Computed values

We ran PBE0 on antifluorite Na2S (space group Fm-3m) and found that its compression modulus is 30 GPa. Measurements on it find a bulk modulus of 49.4 GPa (antifluorite).

We ran vdW-DF-cx on diamond cubic Si (space group Fd-3m) and found that its compression modulus is 92 GPa. When it is measured, the bulk modulus is 97.7 GPa.

When magnesite (MgCO3) (space group R-3c) is calculated with vdW-DF3-opt2, the compression modulus is 112 GPa. When it is measured, the bulk modulus is 114 GPa (magnesite).

When PdCrO2 (space group #166) is calculated with vdW-DF-cx, the compression modulus is 181 GPa.

We ran r²SCAN+rVV10 on rock-salt barium selenide and found that its compression modulus is 41 GPa. In experiments on BaSe (Fm-3m), the bulk modulus is 41.5 GPa.

We ran BEEF-vdW on tetragonal silver gallium sulfide and found that its compression modulus is 54 GPa. Experiment gives it a bulk modulus of 60 GPa (isothermal, static compression).

We ran revTPSS on rock-salt zirconium nitride (space group #225) and found that its compression modulus is 262 GPa. Experimentally, ZrN (Fm-3m) has a bulk modulus of 216 GPa (single crystal, from measured single-crystal elastic constants).

We ran revPBE+D3 on nickel (space group #225) and found that its compression modulus is 224 GPa. Measurements on it find a bulk modulus of 186 GPa.

We ran r²SCAN+rVV10 on chromium gallium carbide (space group #194) and found that its compression modulus is 147 GPa. As measured, Cr2GaC (P63/mmc) has a bulk modulus of 188 GPa (powder, synchrotron XRD in a diamond anvil cell to 50 GPa).

When CoPt3 (space group #221) is calculated with DFT-HSE06, the compression modulus is 228 GPa.

We ran optB86b-vdW, Reuss's bound, as under hydrostatic pressure on Rb2CuCl4 (space group Cmce) and found that its compression modulus is 17 GPa.

When cubic perovskite potassium magnesium fluoride is calculated with BEEF-vdW, the compression modulus is 63 GPa. Experimentally, it has a bulk modulus of 75 GPa (cubic perovskite, adiabatic).

We ran PET-OMat, Reuss's bound at 300 K, on a structure that the potential relaxed and DFT didn't on hexagonal close-packed technetium and found that its compression modulus is 270 GPa. Experimentally, Tc (P63/mmc) has a bulk modulus of 281 GPa (hcp, polycrystal, 298 K).

We ran r²SCAN+D4 on brownmillerite dicalcium ferrite and found that its compression modulus is 140 GPa.

We ran MS2 on gamma′-trinickel aluminide (space group #221) and found that its compression modulus is 204 GPa. In the lab, it shows a bulk modulus of 171 GPa.

When Ti3SiC2 (space group P63/mmc) (on the r2SCAN structure) is calculated with RPA, the compression modulus is 188 GPa. Experimentally, it has a bulk modulus of 187 GPa (polycrystal).

When dwornikite (NiSO4·H2O) is calculated with r²SCAN+rVV10, Reuss's bound, as under hydrostatic pressure, the compression modulus is 69 GPa. In the lab, it shows a bulk modulus of 60 GPa (monoclinic kieserite type (alpha), high-pressure crystallography).

When molybdenum borocarbide (space group #63) is calculated with DFT-PBE, the compression modulus is 318 GPa.

We ran B3LYP on lanthanum phosphate (space group #14) and found that its compression modulus is 106 GPa. In experiments on it, the bulk modulus is 125 GPa (single crystal, high-pressure single-crystal X-ray diffraction).

We ran RPBE on AlB2-type zirconium diboride (space group #191) and found that its compression modulus is 230 GPa. As measured, it has a bulk modulus of 218 GPa.

When AuIn2 (space group Fm-3m) is calculated with BLYP, the compression modulus is 33 GPa.

When Bi4Ge3O12 (space group I-43d) is calculated with BEEF-vdW, the compression modulus is 45 GPa.

We ran r²SCAN+rVV10 on Na2Mg(CO3)2 (space group #148) and found that its compression modulus is 81 GPa. In experiments on Na2Mg(CO3)2 (R-3), the bulk modulus is 71.1 GPa (single crystal, synchrotron single-crystal XRD in a diamond-anvil cell to 13.7 GPa).

We ran BEEF-vdW on arcanite (potassium sulfate) and found that its compression modulus is 29 GPa.

When rock-salt calcium oxide is calculated with RPBE, the compression modulus is 95 GPa. Experimentally, it has a bulk modulus of 112.5 GPa (rock salt, single crystal, 298 K, adiabatic, ultrasonic pulse).

We ran vdW-DF2 on CuAu-type NbIr and found that its compression modulus is 216 GPa. In experiments on NbIr (P4/mmm), the bulk modulus is 301 GPa (CuAu type).

When thorianite (thorium dioxide) is calculated with PBE0, the compression modulus is 204 GPa. When it is measured, the bulk modulus is 198 GPa (high-pressure experiment).

We ran r²SCANh on niobium tin carbide MAX phase and found that its compression modulus is 180 GPa. In experiments on it, the bulk modulus is 180 GPa (MAX phase).

We ran revPBE on LaFe4Sb12 (space group #204) and found that its compression modulus is 82 GPa. Experiment gives it a bulk modulus of 88.9 GPa (polycrystal, experimental value quoted from Recknagel et al.).

We ran optB86b-vdW on wurtzite cadmium sulfide and found that its compression modulus is 58 GPa. When it is measured, the bulk modulus is 64.3 GPa.

When BeAlSiO4(OH) (space group P21/c) is calculated with PBEsol, Reuss's bound at 300 K, on the crystal relaxed again in that, the compression modulus is 142 GPa. Experimentally, BeAlSiO4(OH) (P21/c) has a bulk modulus of 159 GPa (euclase, single crystal, isothermal, pressure derivative assumed 4, static compression).

We ran optB88-vdW on rock-salt europium telluride (space group #225) and found that its compression modulus is 37 GPa. When EuTe (Fm-3m) is measured, the bulk modulus is 35.7 GPa (77.6 K).